First-principles data

PET-OMat-S (machine-learned potential) gives VO2(B) in #12 (ε_biax = +1.6% in the (001) plane) an average volume per atom of 12.2 Å^3/atom. Experiment gives unstrained VO2 (C2/m) a volume of 11.42 Å³/atom (diffraction). PET-OMat-S (machine-learned potential) predicts that ScAgZr2O6 in #121 has an average volume per atom of 12.8 Å^3/atom. r2SCAN+rVV10 predicts that Pb2NbZrO6 in #225 (+1% [110] uniaxial strain) has an average volume per atom of 13.8 Å^3/atom. PET-OMat-S (machine-learned potential) gives ordered Zr0.5Ti0.5O2 in #11 an average volume per atom of 12.0 Å^3/atom. PET-OMat-S (machine-learned potential) predicts that TiAl2 in #65 (ε_biax = -1.5% in the (001) plane) has an average volume per atom of 15.6 Å^3/atom. As measured, unstrained TiAl2 (Cmmm) has a volume of 16.09 Å³/atom (diffraction). rev-vdW-DF2 gives Al3B5N8 in #25 (under 3 GPa pressure) an average volume per atom of 9.7 Å^3/atom. MACE-MPA-0 (machine-learned potential) predicts that ordered Zr0.5Ti0.5VN2 in #10 (ε_biax = -2.4% in the (001) plane) has an average volume per atom of 9.5 Å^3/atom. PET-OMat-S (machine-learned potential) predicts that Cd3MnO4 in #221 has an average volume per atom of 13.2 Å^3/atom.